Computed values

- rhombohedral GeSe, atomically thin sheet, 1-layer-thick film: optB88-vdW (remark: doubtful) E_vac − E_CBM 3.70 eV [measured: GeSe (Pnma): electron affinity = 4.27 eV (ionisation energy less the band gap)]
- PtSSe (P2₁/m, monoclinic), atomically thin sheet, 1-layer-thick film: r2SCAN+D3(BJ) E_vac − E_CBM 4.45 eV